{"compound": "Fe₃Sn", "space_group": "Fm-3m", "method": "LAK", "near-Fermi-level density of states (DOS, window half-width ≈ 0.2 eV) [states/eV per atom]": 0.814, "average electron speed at the Fermi level [10⁵ m/s]": 3.419, "spin polarization near the Fermi level [%]": -64.89, "largest local magnetic moment (spin contribution) [Bohr magnetons]": 2.815, "experiment": "Fe3Sn (P63/mmc): ordered moment 2.27 μB (single crystal, for Fe, 2 K, SQUID saturation magnetisation per Fe)"}
{"compound": "CdZnGa₄O₈", "space_group": "F-43m", "method": "PBEsol", "formation energy per atom [eV per atom]": -1.8}
{"compound": "Tb₇Cr₄B₉", "space_group": "C2/m", "method": "PBE", "formation energy per atom [eV per atom]": 0.1}
{"compound": "ScLuAl₂O₆", "space_group": "Pmma", "system": "at 2 GPa", "method": "PBE", "d_max from O to its first coordination shell [Å]": 2.134, "volume change [%]": -1.057}
{"compound": "chalcopyrite CuGaS2", "space_group": "I-42d", "method": "PET-MAD-S 1.6 (machine-learned potential)", "volume per atom [A^3/atom]": 19, "experiment": "volume 18.75 Å³/atom (diffraction)"}
{"compound": "PbP", "space_group": "C2/m", "method": "LAK", "near-Fermi-level density of states (DOS, window half-width ≈ 0.4 eV) [states/eV per atom]": 0.364}
{"compound": "Ru₃Co", "space_group": "Pmm2", "method": "LAK", "near-Fermi-level density of states (DOS, window half-width ≈ 0.2 eV) [states/eV per atom]": 0.916, "spin polarization near the Fermi level [%]": 8.08, "largest local magnetic moment (spin contribution) [Bohr magnetons]": 2.010}
{"compound": "Hf₂Zr₂N₃", "space_group": "R3m", "method": "PET-OMat-S (machine-learned potential)", "formation energy per atom [eV per atom]": -1.6}
{"compound": "double perovskite Cs2AgInBr6", "space_group": "Fm-3m", "method": "HSE06", "theoretical bandgap [eV]": 1.4, "experiment": "optical gap 2.36 eV (powder, diffuse reflectance)"}
{"compound": "CdCu₂O₃", "space_group": "P3m1", "method": "PBEsol", "volume per atom [A^3/atom]": 13}
{"compound": "HfSn2Te3S2Se", "system": "sheet, +0.5% biaxial strain in its plane", "method": "PBE", "mean nearest-neighbour distance [Å]": 2.687, "vertical distance between the top and bottom atoms [Å]": 3.547, "shortest Sn–neighbor distance in the first coordination shell [Å]": 2.601, "d_max from Sn to its first coordination shell [Å]": 3.110}
{"compound": "CuAuSn", "space_group": "I4/mmm", "method": "PBE", "near-Fermi-level density of states (DOS, window half-width ≈ 0.2 eV) [states/eV per atom]": 0.320, "Drude plasma energy ħω_p averaged over directions [eV]": 7.052, "intraband plasma frequency ω_p (E ∥ ab) [eV]": 7.566, "ħω_p,c [eV]": 5.892, "(ρλ)_avg over directions [10⁻¹⁶ Ω m²]": 10.88, "basal-plane ρλ [10⁻¹⁶ Ω m²]": 9.565}
{"compound": "Sn₂Mo₂SSe₇", "space_group": "P3m1", "method": "rev-vdW-DF2", "volume per atom [A^3/atom]": 23}
{"compound": "PbZnSe₂", "space_group": "R-3m", "method": "PET-OMAD-S (machine-learned potential)", "volume per atom [A^3/atom]": 23}
{"compound": "Ba2InSbSe5", "space_group": "Cmc21", "system": "+1.5% biaxial strain in the (001) plane", "method": "CHGNet 0.3.0 (machine-learned potential)", "volume per atom [A^3/atom]": 32, "experiment": "unstrained Ba2InSbSe5 (Cmc21): volume 29.56 Å³/atom (153 K, diffraction)"}
{"compound": "GeBiSb₃S₇", "space_group": "P3m1", "method": "rev-vdW-DF2", "formation energy per atom [eV per atom]": -0.4}